First-principles data

[PET-OMAD-S (machine-learned potential)] CdTi2Si (space group Imma, #74): bulk modulus B0 = 119 GPa
[DFT (LDA)] lithium bismuthate (space group R3c, #161): bulk modulus B0 = 96 GPa
[DFT-r2SCAN] Heusler TiCo2Sn (space group Fm-3m): bulk modulus B0 = 172 GPa
[DFT-PBE] B2 ZnY: bulk modulus B0 = 60 GPa; vs experimental value: bulk modulus = 62 GPa
[EAM (force field)] Ni2Pt3Co5 (space group P4/mmm, #123): bulk modulus B0 = 196 GPa
[PET-MAD-S 1.6 (machine-learned potential)] InZn2AgSe4 (space group Pm, #6): bulk modulus B0 = 52 GPa
[PET-MAD-S 1.6 (machine-learned potential)] ordered Ge0.125Si0.875 (space group I-42m, #121): bulk modulus B0 = 85 GPa
[MACE-MPA-0 (machine-learned potential)] Co2PdMn (space group P21/m): bulk modulus B0 = 123 GPa
[DFT-PBE] L12 Pd3Fe (space group Pm-3m): bulk modulus B0 = 170 GPa; vs experimental value: bulk modulus = 188 GPa (atomically ordered cubic (Cu3Au type), single crystal, high-pressure single-crystal neutron diffraction)
[PET-OMAD-S+D3(BJ) (machine-learned potential)] SnTiS4 (space group P3m1, #156): bulk modulus B0 = 49 GPa
[GFN1-xTB (tight binding)] rock-salt indium(III) nitride: bulk modulus B0 = 123 GPa; vs experimental value: bulk modulus = 170 GPa
[PET-OMat-S (machine-learned potential)] CrCo2 (space group I4/mmm): bulk modulus B0 = 169 GPa
[DFT-PBEsol] CuKH3 (space group Pm-3m, #221): bulk modulus B0 = 63 GPa
[PET-OMat-S+D3(BJ) (machine-learned potential)] PtTiSi (space group F-43m, #216): bulk modulus B0 = 171 GPa
[MACE-MPA-0+D3(BJ) (machine-learned potential)] ordered Ba0.5Sr0.5ZrO3 (space group Fm-3m, #225): bulk modulus B0 = 159 GPa
[DFT-PBE] HgMg5Se2Te4 (space group P3m1, #156): bulk modulus B0 = 37 GPa
[GFN1-xTB (tight binding)] Ga5BAs6 (space group P3m1, #156): bulk modulus B0 = 66 GPa
[DFT-r2SCAN] ZrNbBa2O6 (space group P4/mmm, #123): bulk modulus B0 = 173 GPa
[DFT (LDA)] In2Sc2YN5 (space group Imm2, #44): bulk modulus B0 = 199 GPa
[PET-MAD-S 1.6 (machine-learned potential)] W3ZrO8 (space group P1, #1): bulk modulus B0 = 234 GPa
[rigid-ion Morse (force field)] ordered BaZr0.5Ti0.5O3 (space group P4mm, #99) (remark: doubtful): bulk modulus B0 = 171 GPa
[MACE-MPA-0 (machine-learned potential)] SrCs3 (space group Pm-3m, #221), at the lattice parameters of Rb3Sr: bulk modulus B0 = 3 GPa
[GFN1-xTB (tight binding)] In5BP6 (space group Cm, #8): bulk modulus B0 = 73 GPa
[DFT-PBEsol] V2ThH2 (space group P6/mmm, #191): bulk modulus B0 = 126 GPa